With LDA, we obtain for BaFeO3 (Pm-3m, No. 221) a bulk modulus of 182 GPa. Experiment gives BaFeO3 (Pm-3m) a bulk modulus of 120 GPa (powder X-ray diffraction in a diamond-anvil cell to 50 GPa).
With MS2, we obtain for Sn2GeSe6 (R-3, No. 148) a hole mass (harmonic mean over directions) of 0.565 m_e.
Calculations on a neutral Pd vacancy in B2 AlPd (Pm-3m) (32-atom cell) with PBEsol yield a density of states within about 0.4 eV of the Fermi level of 0.325 states/eV per atom.
Calculations on a neutral P antisite on the S site (site 2 of 3) in CdZnP2S6 (C2, No. 5) (30-atom cell) with PBE+D3(BJ) yield a computed widest gap near the Fermi level of 1.468 eV and a computed gap between filled and empty levels of 0.000 eV.
With r²SCAN, we obtain for the (11-20) surface of ZrTiVN3 (P3m1) (9.1 Å film) an ionization energy of 2.82 eV.
With rev-vdW-DF2, we obtain for a nanosheet of PbSnSe3 (R3m, No. 160) (3 layers) a density of states within about 0.2 eV of the Fermi level of 0.312 states/eV per atom.
Calculations on a nanosheet of CdCl2 (P-4m2, No. 115) (1 layer) with PBEsol+D3(BJ) yield an electron affinity of 3.89 eV.
Calculations on the (100) surface of beta-Sn (I4_1/amd, No. 141) (11.9 Å film) with LDA (remark: doubtful: it includes the strain energy of another functional's geometry) yield a surface energy of 0.53 J/m2. Experimentally, Sn (I41/amd) has a mean surface energy of 0.685 J/m² (at the melting point).
With PBE+D3(BJ), we obtain for AlIn3P2As2 (Fmm2, No. 42) a computed band gap of 0.66 eV.
With HSE06@PBE, we obtain for the (11-20) surface of Mg2ZnSTe2 (P3m1, No. 156) (4.3 Å film) a computed smallest direct gap of 3.343 eV.
Calculations on the (100) surface of ordered Hf0.4Zr0.6N (C2/m, No. 12) (9.3 Å film) with PBEsol yield a mean distance to the nearest neighbour of 2.134 Å, a distance between the film's outermost nuclei of 7.884 Å and a shortest distance between two atoms of 2.023 Å.
Calculations on a nanosheet of MoSeS (C2/m, No. 12) (2 layers) with LDA yield a mean electron mass of 0.69 m_e.
With LDA, we obtain for neutral H in an interstitial position in trigonal Te (27-atom cell) a computed gap between filled and empty levels of 0.000 eV.
Calculations on the (11-20) surface of alpha-GeTe (4.2 Å film) with HSE06@PBE yield an ionization energy of 4.78 eV.
With HSE06@PBE, we obtain for the (001) surface of LiAgF4 (P2_1/c, No. 14) (12.1 Å film) an electron affinity of 7.55 eV.
Calculations on InSb (Cmcm, No. 63) with WC yield a density of states within about 0.4 eV of the Fermi level of 0.405 states/eV per atom.